When Cs3PbMn2Cl9 [P-3m1] is calculated with HSE06 hybrid DFT, the calculated least direct gap is 4.65 eV and the calculated band gap with spin-orbit coupling is 3.76 eV.
We ran r2SCAN meta-GGA on Rb2PtCl2F4 [I4/mmm] and found that its calculated least direct gap is 2.26 eV and its calculated band gap with spin-orbit coupling is 2.06 eV.
When Ca3SbBO3 [P63/mmc] is calculated with HSE06 hybrid DFT, the calculated least direct gap is 3.22 eV, the calculated band gap with spin-orbit coupling is 2.72 eV and the calculated least direct gap with spin-orbit coupling is 3.06 eV.
When (NH4)2SiF6 [P63mc] is calculated with HSE06 hybrid DFT, the calculated least direct gap is 9.42 eV and the calculated band gap with spin-orbit coupling is 9.41 eV.
We ran HSE06 hybrid DFT on scheelite SrWO4 [I41/a] and found that its calculated least direct gap is 6.07 eV, its calculated band gap with spin-orbit coupling is 6.03 eV and its calculated least direct gap with spin-orbit coupling is 6.03 eV.
We ran HSE06 hybrid DFT on RaSrMn2O6 [P63/mmc] and found that its calculated least direct gap is 3.48 eV and its calculated band gap with spin-orbit coupling is 3.40 eV.
We ran HSE06 hybrid DFT on AgVO2(SeO3) [Pbcm] and found that its calculated least direct gap is 1.82 eV and its calculated band gap with spin-orbit coupling is 1.79 eV.
We ran r2SCAN meta-GGA on K3AuGe4 [Pmmn] and found that its calculated least direct gap is 1.08 eV and its calculated band gap with spin-orbit coupling is 0.89 eV.
We ran HSE06 hybrid DFT on K2PbSeS [P21/m] and found that its calculated least direct gap is 1.98 eV, its calculated band gap with spin-orbit coupling is 1.59 eV and its calculated least direct gap with spin-orbit coupling is 1.81 eV.
We ran HSE06 hybrid DFT on MgCrTiS4 [Imma] and found that its calculated least direct gap is 1.55 eV.
We ran HSE06 hybrid DFT on Cu3Sc2(SeO3)6 [P21/c] and found that its calculated least direct gap is 3.40 eV.
We ran HSE06 hybrid DFT on Ba4AsS2Br [P2/m] and found that its calculated least direct gap is 0.97 eV and its calculated band gap with spin-orbit coupling is 0.94 eV.
We ran HSE06 hybrid DFT on SrPdPuO6 [P-31c] and found that its calculated least direct gap is 2.62 eV.
We ran HSE06 hybrid DFT on UAmS3 [Pnma] and found that its calculated least direct gap is 0.27 eV.
We ran HSE06 hybrid DFT on LiPbAcS3 [P21/m] and found that its calculated least direct gap is 2.84 eV, its calculated band gap with spin-orbit coupling is 2.54 eV and its calculated least direct gap with spin-orbit coupling is 2.60 eV.
We ran HSE06 hybrid DFT on KGaI2 [Cm] and found that its calculated least direct gap is 2.52 eV, its calculated band gap with spin-orbit coupling is 2.46 eV and its calculated least direct gap with spin-orbit coupling is 2.46 eV.
We ran HSE06 hybrid DFT on AgInCr4Se8 [F-43m] and found that its calculated least direct gap is 0.79 eV.
When K3Na3VI8 [R-3m] is calculated with r²SCAN+U+rVV10, the calculated least direct gap is 2.96 eV and the calculated band gap with spin-orbit coupling is 2.92 eV.
As measured, CoSb2O6 (P42/mnm) has an optical gap of 1.82 eV (powder, UV-visible spectroscopy). When trirutile cobalt(II) antimonate is calculated with HSE06 hybrid DFT, the calculated least direct gap is 1.87 eV and the calculated band gap with spin-orbit coupling is 1.87 eV.
When Ag2CdSiO4 [I-4] is calculated with GW (G₀W₀@HSE06), the calculated least direct gap is 3.05 eV, the quasiparticle weight at valence top is 0.79, the quasiparticle weight at conduction bottom is 0.84, the calculated band gap with spin-orbit coupling is 2.06 eV and the calculated least direct gap with spin-orbit coupling is 3.02 eV.
We ran HSE06 hybrid DFT on CuPtO4 [P21/c] and found that its calculated least direct gap is 0.23 eV.
When NbOF3 (niobium oxide trifluoride) [Immm] is calculated with r²SCAN+rVV10, the calculated least direct gap is 2.82 eV.
When SrAmTiO4 [I4mm] is calculated with HSE06 hybrid DFT, the calculated least direct gap is 0.85 eV.
When K2YSbSe4 [P2/m] is calculated with HSE06 hybrid DFT, the calculated least direct gap is 2.04 eV, the calculated band gap with spin-orbit coupling is 1.91 eV and the calculated least direct gap with spin-orbit coupling is 1.96 eV.
When ZnTc2O8 (zinc pertechnetate) [P-3m1] is calculated with HSE06 hybrid DFT, the calculated least direct gap is 4.72 eV and the calculated band gap with spin-orbit coupling is 4.62 eV.
When NaCa3IrO6 [R-3c] is calculated with r2SCAN meta-GGA, the calculated least direct gap is 0.33 eV.
When CsK4Br5 [Immm] is calculated with HSE06 hybrid DFT, the calculated least direct gap is 5.56 eV, the calculated band gap with spin-orbit coupling is 5.39 eV and the calculated least direct gap with spin-orbit coupling is 5.39 eV.
When C8H15Cl3N2O4 [P21] is calculated with r²SCAN+rVV10, the calculated least direct gap is 4.52 eV.
When Rb2NaPu3O12 [R-3m] is calculated with r2SCAN meta-GGA, the calculated least direct gap is 1.19 eV and the calculated band gap with spin-orbit coupling is 0.91 eV.
We ran HSE06 hybrid DFT on La3AsO6 [Cmc21] and found that its calculated least direct gap is 4.45 eV and its calculated band gap with spin-orbit coupling is 4.41 eV.
We ran HSE06 hybrid DFT on GeNTe [Cm] and found that its calculated least direct gap is 2.23 eV, its calculated band gap with spin-orbit coupling is 1.45 eV and its calculated least direct gap with spin-orbit coupling is 2.08 eV.
We ran HSE06 hybrid DFT on RaFeTeO6 [P312] and found that its calculated least direct gap is 1.52 eV and its calculated band gap with spin-orbit coupling is 1.45 eV.